{"formula": "W7Fe8RuSi8", "sg": "F-43m", "xc": "r²SCAN", "volume [Å^3/atom]": 13.9}
{"formula": "WO3", "sg": "Ima2", "xc": "r²SCAN", "volume [Å^3/atom]": 13.6, "measured": "WO3 (P21/c): volume 13.22 Å³/atom (diffraction)"}
{"formula": "SrTi₃O₇", "sg": "P2₁/m", "xc": "r²SCAN", "volume [Å^3/atom]": 12.2}
{"formula": "Sn3Ta7O20", "sg": "C2/c", "xc": "GGA-PBEsol", "volume [Å^3/atom]": 13.0}
{"formula": "Ba₂GaGeN", "sg": "P2₁/m", "xc": "r2SCAN+rVV10", "volume [Å^3/atom]": 26.6, "measured": "volume 26.90 Å³/atom (diffraction)"}
{"formula": "LiAl₂O₂N", "sg": "Cmc2₁", "xc": "r2SCAN+rVV10", "volume [Å^3/atom]": 10.1}
{"formula": "NaMg₂AlTe₄", "sg": "Pc", "xc": "r2SCAN+rVV10", "volume [Å^3/atom]": 33.7}
{"formula": "NaInGe₂N₄", "sg": "Pc", "xc": "r²SCAN", "volume [Å^3/atom]": 12.9}